1. MgHg$_3$S$_4$ in I-42m, temperature: 900, bands: hse06, carriers: electrons, doping: 19: AMSET without the carriers' screening of phonons (r2SCAN's bands fitted to HSE06's, with spin-orbit coupling) thermoelectric power from AMSET for 10¹⁹ electrons/cm³ at 900 K -209 uV/K, (S²σ)_max (n-type, T = 900 K, AMSET) 3.1 μW/(cm K²), peak n-type thermoelectric power factor S²σ at 900 K along the most favorable axis, from AMSET 3.2 μW/(cm K²), ratio of the maximum n-type power factor along the best axis to the worst-axis power factor at the same carrier concentration (AMSET, 900 K) 1.0, peak n-type ZT at 900 K with an assumed lattice thermal conductivity 0.23
2. Cu$_3$GaS$_4$ in I-42m, temperature: 300, mass of: Ga, mass: 165.0: Boltzmann equation in r2SCAN, with Ga's mass set to 165 average phonon linewidth-to-frequency ratio at 300 K from the r2SCAN Boltzmann transport equation with the mass of one element modified 1.02 %, off-diagonal share of the phonon thermal conductivity at 300 K from r2SCAN Boltzmann transport with one atomic species assigned a different mass 0.75 %, r2SCAN BTE 4ph share of heat-carrying phonon scattering at T = 300 K with mass substitution on one element 18.3 %, phonon mean free path at 50% cumulative lattice thermal conductivity at 300 K (BTE, r2SCAN, one element's mass changed) 223.2 nm
3. Sc$_{11}$Ru$_4$(111) surface in Fm-3m: DFT (r2SCAN) surface energy 1.43 J/m2
4. ScFe$_{10}$Si$_2$ in C2/m: DFT (r2SCAN) largest atomic magnetic moment 2.75 μ_B, magnetization 1.69 T, absolute DOS spin polarization at E$_F$ 22 %, energy advantage of parallel spin alignment over the best alternative arrangement 153 meV per magnetic atom
5. Y$_3$C in C2/m: rev-vdW-DF2 D$_{calc}$ 4.64 g/cc, signed distance to the hull of all other phases (positive above) 46 meV per atom, density of states at the Fermi energy 1.45 per eV per atom
6. Ag$_2$TiIn(110) surface in Fm-3m: DFT (r2SCAN) work function Φ 4.39 eV
7. Ag2CdSiSe2S2 in C2: r2SCAN+rVV10 incompressibility 56 GPa
8. chalcopyrite ZnSnP$_2$ in I-42d: DFT (r2SCAN) heat of formation -0.27 eV per atom; vs lab value: formation enthalpy = -86.6 kJ/mol, or -0.224 eV/atom
9. Sn$_4$GeTe$_4$Se in R3m: r2SCAN+rVV10 D$_{calc}$ 6.29 g/cc, signed distance to the hull of all other phases (positive above) 28 meV per atom, cohesive energy 3.32 eV per atom
10. Mg$_2$Si in Fm-3m: hybrid DFT (HSE06) lattice thermal conductivity κ$_a$ at 300 K (Boltzmann transport, HSE06 hybrid functional) 11.63 W/(m K), lattice thermal conductivity along the b axis at 300 K from the Boltzmann transport equation with HSE06 11.63 W/(m K), c-axis κ$_l$ at T = 300 K obtained by solving the BTE at the HSE06 level 11.63 W/(m K), κ-weighted median phonon MFP (HSE06, BTE, 300 K) 26.3 nm, mean phonon thermal conductivity κ$_{ph}$ at 300 K for isotopically pure material (Boltzmann transport, HSE06) 12.48 W/(m K), proportion of heat-carrying phonon scattering due to 4-phonon interactions at 300 K (Peierls-Boltzmann equation, HSE06 hybrid functional) 7.9 %; vs lab value: thermal conductivity = 7.9 W/(m K) (300 K), thermal conductivity = 8.2 W/(m K) (300 K)
11. Ga$_8$As$_7$P(311) surface in F-43m: DFT (r2SCAN) surface energy 0.91 J/m2
12. Ba$_4$SrO$_5$ in R-3m: the Bethe-Salpeter equation (on r2SCAN's bands) E$_b$^BSE (lowest singlet exciton) 0.445 eV, splitting between the lowest singlet and the lowest bright exciton 218 meV, first bright exciton's total oscillator strength 0.55 per nm³, lowest bright exciton oscillator strength for optimally polarised light 0.8 per nm³, exciton singlet–triplet splitting 24.9 meV
13. GaVO$_4$ in Cmcm: DFT (r2SCAN) total magnetic moment per atom 0.00 μ_B/atom
14. ferroelectric LiNbO$_3$: DFT (r2SCAN) heat of formation -2.81 eV per atom; vs lab value: formation enthalpy = -1342 kJ/mol (rhombohedral, powder, 298 K, oxide melt solution calorimetry with thermochemical cycle)
15. InGa2AlO6 in P-1, temperature: 300: DFT (r2SCAN) c-axis phonon thermal conductivity κ$_{ph}$ at T = 300 K (Boltzmann transport equation, r²SCAN meta-GGA) 12.58 W/(m K)
16. PmN in Fm-3m: DFT (r2SCAN) D$_{calc}$ 7.94 g/cc, signed distance to the hull of all other phases (positive above) -274 meV per atom